Computed values

- VGe$_{2}$I$_{6}$ in C2/m: r2SCAN+rVV10 mean atomic volume 34.5 Å³ per atom
- Cd4Zn2Se2Te3S in P1: PET-MAD-S 1.6 (machine-learned potential) mean atomic volume 28.9 Å³ per atom
- Al$_{4}$MgSr in P6/mmm: rVV10 mean atomic volume 22.5 Å³ per atom
- Al$_{3}$Rh$_{2}$Ru in P4/mmm: PET-OMat-S (machine-learned potential) mean atomic volume 13.5 Å³ per atom
- Hg5S4Te in I-4m2: PBEsol mean atomic volume 27.0 Å³ per atom
- AuMgF$_{4}$ in P2$_{1}$/c: PBEsol mean atomic volume 12.5 Å³ per atom
- Al$_{3}$Co$_{4}$Ge in P4/mmm: BEEF-vdW mean atomic volume 11.8 Å³ per atom
- NiCoO2 in R-3m: optB88-vdW mean atomic volume 9.7 Å³ per atom
- HgSnSe in Cmme: r2SCAN+rVV10 mean atomic volume 26.5 Å³ per atom
- NbTaHfC$_{3}$ in Imm2, -1.5% uniaxial strain along [100]: HSE06 mean atomic volume 11.3 Å³ per atom
- PbCaSr$_{2}$Te$_{4}$ in P2/m, +1% uniaxial strain along [001]: LDA mean atomic volume 33.5 Å³ per atom
- NiSr$_{2}$BaSi$_{2}$O$_{8}$ in P-3m1: HSE06 mean atomic volume 13.1 Å³ per atom
- YCO$_{3}$F in P-62m: LDA mean atomic volume 10.3 Å³ per atom
- In$_{2}$ZnS$_{2}$Se$_{2}$ in P1, at 8 GPa: PET-OMat-S+D3(BJ) (machine-learned potential) mean atomic volume 21.6 Å³ per atom
- Cd$_{4}$BeMgSe$_{2}$Te$_{4}$ in C2, +2% uniaxial strain along [010]: PET-MAD-S 1.6 (machine-learned potential) mean atomic volume 30.4 Å³ per atom
- CuIrW$_{2}$ in I4/mmm: vdW-DF-cx mean atomic volume 14.3 Å³ per atom
- 4H-SiC, +1.5% biaxial strain in the (10-10) plane: OFR2 mean atomic volume 10.7 Å³ per atom [experiment: unstrained SiC (R3m): volume = 10.35 Å³/atom (diffraction)]
- B$_{5}$N$_{3}$P$_{2}$ in Cm: HSE06 mean atomic volume 10.0 Å³ per atom
- Ga$_{2}$MgSiN$_{4}$ in I-42m, at 3 GPa: PBEsol mean atomic volume 10.8 Å³ per atom
- WCaSr$_{2}$O$_{6}$ in C2/m: HSE06 mean atomic volume 13.9 Å³ per atom [experiment: WCaSr2O6 (P21/c): volume = 13.84 Å³/atom (293 K, diffraction)]
- Li$_{4}$IClBr$_{2}$ in I-4: r2SCAN mean atomic volume 25.6 Å³ per atom
- GaMg$_{2}$AsN$_{4}$ in Pmn2$_{1}$: r2SCAN mean atomic volume 11.8 Å³ per atom
- chalcopyrite SnZnP$_{2}$ in I-42d, +1% biaxial strain in the (001) plane: PET-OMat-S+D3(BJ) (machine-learned potential) mean atomic volume 22.6 Å³ per atom
- GeSi2 in I-4m2, -1.2% uniaxial strain along [001]: PBEsol mean atomic volume 20.7 Å³ per atom